Computed values

ZrI2 (space group P63/mmc) by r2SCAN+rVV10 => mean atomic volume 31.1 Å^3/atom [measured: ZrI2 (P21/m): volume = 31.61 Å³/atom (diffraction)]
cubic Y₃GdO₆ (space group Ia3̄) by HSE => calculated Eg^dir 5.49 eV, calculated Eg (with SOC) 5.46 eV
tetragonal NiCs₄O₄ (space group I4̄) by r2SCAN+U => E_f -1.19 eV/atom
GdTaO3 (space group P21) by r²SCAN => K0 179 GPa